DFT results

formula	symmetry	system	functional	remark	result	experiment
MoSiC2	P-4m2, #115	-	DFT (PBEsol)	-	cell volume per atom 12 Å³ per atom	-
LaB4	P4/mbm	-	DFT (PBE)	-	average DOS within approximately ±0.4 eV of the Fermi level 0.130 states/eV per atom	-
ordered Ge1.5Si1.5N4	R3, #146	+1% (0001) biaxial strain	MACE-MPA-0 (machine-learned potential)	-	cell volume per atom 11 Å³ per atom	-
WNi2Al	Fm-3m, #225	under 12 GPa pressure	DFT (PBEsol)	-	average DOS within approximately ±0.2 eV of the Fermi level 0.616 states/eV per atom	-
Ga2AlP3	P3m1, #156	uniaxial strain ∥ [1-100]: -1.2%	DFT (PBEsol)	-	E(ε) − E(0) 1.206 meV atom⁻¹; axial stress under uniaxial loading (tensile positive) -1.587 GPa	-
ordered Ga0.5Al0.5Sb	Cm, #8	-	vdW-DF-cx	-	calculated band gap 0.4 eV	-
Ge2PBr	-	atomically thin sheet, under an in-plane biaxial strain of +1%	DFT (PBEsol)	-	average nearest-neighbor distance 2.481 angstrom; distance between the outermost atomic planes 8.412 angstrom; minimum distance from Br to its nearest neighbors 2.662 angstrom; longest Br–X distance (X = first-shell neighbor) 2.662 angstrom	-
ordered Na1.5Li0.5ZnS2	Imm2, #44	under 20 GPa pressure	DFT-LDA	-	cell volume per atom 14 Å³ per atom	-
MgNb2O6	Cmmm, #65	-	DFT (PBEsol)	-	energy relative to the ordered P42/mnm structure 35.83 meV atom⁻¹	-
In2GaN3	P-3m1, #164	+0.75% (10-10) biaxial strain	DFT-LDA	-	calculated band gap 0.4 eV	-
BaNi2GeAs	Cm, #8	-	WC	doubtful: it includes the strain energy of another functional's geometry	ΔE relative to the C2/m ordered structure (44% unlike pairs) -3.725 meV atom⁻¹	-
beta-brass (CuZn)	Pm-3m, #221	-2.4% (110) biaxial strain	DFT (PBEsol)	-	cell volume per atom 12 Å³ per atom	unstrained CuZn (Pm-3m): volume 12.77 Å³/atom (diffraction)
InGa3Al2Sb6	Cm	-1.6% uniaxial strain along [010]	HSE06@PBE	-	calculated band gap 0.8 eV	-
InAl2N2As	Imm2, #44	-	PET-OMat-S (machine-learned potential)	without LO-TO splitting	maximum zone-center phonon frequency (no LO-TO splitting) 730 cm^-1	-
theta-TaN	P-6m2, #187	+0.5% (0001) biaxial strain	DFT (PBEsol)	-	lattice parameter a 2.939 angstrom; c lattice constant 2.865 angstrom; density 15.11 g/cm3; average nearest-neighbor distance 2.221 angstrom; minimum distance from N to its nearest neighbors 2.221 angstrom; longest N–X distance (X = first-shell neighbor) 2.221 angstrom	unstrained TaN (P-6m2): a = 2.934, c = 2.883 Å (powder XRD refinement); unstrained TaN (phase not stated): density 14.1 g/cm³ (X-ray density)
CuCl	I41/amd, #141	-	MACE-MPA-0 (machine-learned potential)	without LO-TO splitting	maximum zone-center phonon frequency (no LO-TO splitting) 404 cm^-1	CuCl (F-43m): highest zone-centre phonon 173 cm⁻¹ (single crystal, 80 K, Raman)
IrPt4Al7	P2/m, #10	under 16 GPa pressure	DFT (PBE)	-	longest Pt–X distance (X = first-shell neighbor) 2.908 angstrom; relative volume variation -9.300 %	-
CoCuAl2	P4/mmm, #123	under 4 GPa pressure	DFT (PBE)	-	average DOS within approximately ±0.2 eV of the Fermi level 0.371 states/eV per atom; spin polarization P close to the Fermi level 1.99 %; maximum site-projected spin moment 0.494 Bohr magnetons	-
MnCo2	P-3m1, #164	-	DFT (PBE)	doubtful: it includes the strain energy of another functional's geometry	formation energy from the elements 0.2 eV/atom	-
NaAuBr2	R-3m, #166	under 2 GPa pressure	DFT (PBEsol)	-	m_e* 0.23 m_0	-
β-VSO5	Pnma, #62	-	r2SCAN meta-GGA	-	maximum site-projected spin moment 1.080 Bohr magnetons	-
Zr3Mn3Sn2	P-6m2, #187	constrained to the Ti3Mn3Sn2 lattice	DFT (PBE)	-	net magnetization 0.8 μB/atom	-
BaCdFeH6	F-43m, #216	-	DFT (PBEsol)	-	cell volume per atom 11 Å³ per atom	-
TiZn2	P63/mmc, #194	uniaxial strain ∥ [11-20]: -0.5%	TPSS	-	net magnetization 0.4 μB/atom	-
ordered Cd0.5Zn0.5Se0.5Te0.5	R3m, #160	-1.6% (0001) biaxial strain	DFT (PBE)	-	lattice parameter a 4.298 angstrom; c lattice constant 21.59 angstrom; density 5.542 g/cm3; average nearest-neighbor distance 2.565 angstrom; minimum distance from Te to its nearest neighbors 2.648 angstrom; longest Te–X distance (X = first-shell neighbor) 2.838 angstrom	-
TaNiSi4	R-3m	-	MACE-MPA-0 (machine-learned potential)	-	formation energy from the elements -0.2 eV/atom	-
PdNiGe2	Pmn21, #31	uniaxial strain ∥ [001]: -1%	DFT (PBEsol)	-	average DOS within approximately ±0.2 eV of the Fermi level 0.299 states/eV per atom; E(ε) − E(0) 0.500 meV atom⁻¹; axial stress under uniaxial loading (tensile positive) -1.124 GPa	-
TiNi5	F-43m	-	MACE-MPA-0 (machine-learned potential)	-	isotropic aggregate V_P 6.240 km s⁻¹; polycrystalline transverse sound velocity 3.318 km s⁻¹; Debye temperature from elastic wave velocities 483.9 K	-
MnP-type PtGe	-	-	DFT (PBEsol)	-	cell volume per atom 16 Å³ per atom	volume 16.14 Å³/atom (diffraction)
MnFeSe2	P-4m2, #115	-	DFT (PBE)	doubtful: it includes the strain energy of another functional's geometry	formation energy from the elements -0.3 eV/atom	-
Mg	Fm-3m, #225	-	EAM (force field)	-	isotropic aggregate V_P 5.571 km s⁻¹; polycrystalline transverse sound velocity 2.908 km s⁻¹; Debye temperature from elastic wave velocities 339.9 K	Mg (P63/mmc): longitudinal speed of sound 5.74 km/s (ultrasonic), transverse speed of sound 3 km/s; Mg (hexagonal, P63/mmc): Debye temperature 318 K
BiTi2SbO6	Cm	-	SCAN	-	average DOS within approximately ±0.2 eV of the Fermi level 0.218 states/eV per atom; spin polarization P close to the Fermi level 71.15 %; maximum site-projected spin moment 0.725 Bohr magnetons	-